DFT results

Ga1 Mg1 Ni1 Sr1 [R3m, #160] was studied in DFT-LDA, where its mean atomic volume equals 21 Å3/atom.
Na2CuAsS4 [I-42m] was studied in DFT (PBEsol) (remark: doubtful: the cell is unstable against strain in DFT), where its stiffness matrix element C11 equals 53.11 GPa, its stiffness matrix element C12 equals 42.09 GPa, its stiffness matrix element C13 equals 30.27 GPa, its stiffness matrix element C33 equals 76.99 GPa and its stiffness matrix element C44 equals -6.18 GPa.
scheelite-type ScVO4 [I4_1/a, #88] was studied in HSE06 hybrid DFT, where its theoretical energy gap equals 4.1 eV. Measurements on ScVO4 (I41/amd) find an optical gap of 3.49 eV (77 K, lowest band of the luminescence excitation spectrum).
In1 Mg1 Zr2 [Cmmm, #65] was studied in DFT-LDA, where its average DOS within approximately ±0.4 eV of the Fermi level equals 0.848 states/eV per atom.
Cd1 Hg1 Se2 Te4 Zn4 [P2, #3] was studied in DFT (PBEsol), where its theoretical energy gap equals 0.0 eV.
Na2CdTiO4 [I-4] was studied in r2SCAN meta-GGA, where its static dielectric constant equals 7.
Within r2SCAN meta-GGA, Bi4 O7 [P-1, #2] is found to have a mean atomic volume of 16 Å3/atom. In experiments on Bi4 O7 (P-1), the volume is 15.47 Å³/atom (diffraction).
CdScAu2Si2 [P-6m2] was studied in HSE06 hybrid DFT, where its lowest optical-branch frequency at the BZ center (negative for an imaginary mode) equals 78.47 1/cm.
Within DD-PBE0, Ag1 Ga1 Mg2 O4 [I-42m, #121] ([001]–[100] shear strain: +3.38%) is found to have a theoretical energy gap of 3.3 eV.
Hf1 O3 Pb1 [P2_1/m, #11] was studied in r2SCAN meta-GGA (remark: without LO-TO splitting), where its highest phonon wavenumber at q = 0 (without LO–TO splitting) equals 674 1/cm.
Hf1 Si4 Zr7 [Amm2, #38] was studied in SCAN (remark: doubtful: it includes the strain energy of another functional's geometry), where its ΔHf equals -0.8 eV atom⁻¹.
Ca2 In1 Ni2 [Immm, #71] was studied in HSE06 hybrid DFT, where its ΔHf equals -0.2 eV atom⁻¹.
Within HSE06 hybrid DFT, Cu4 Sn1 [I4/m, #87] ((001) biaxial strain, ε = -1.6%) is found to have a mean atomic volume of 14 Å3/atom.
Zr2ZnSi2 [C2/c] was studied in DFT (PBEsol), where its theoretical energy gap equals 0.0 eV.
Within DFT (PBEsol), Ca1 Cl3 P1 Zn2 [Pm, #6] (remark: doubtful) is found to have a hole effective mass mh* harmonically averaged over directions of 0.377 mₑ.
Within r2SCAN meta-GGA, Ni2Cu2Al [I4/mmm] (+2% biaxial strain in the (001) plane) is found to have a mean atomic volume of 11 Å3/atom.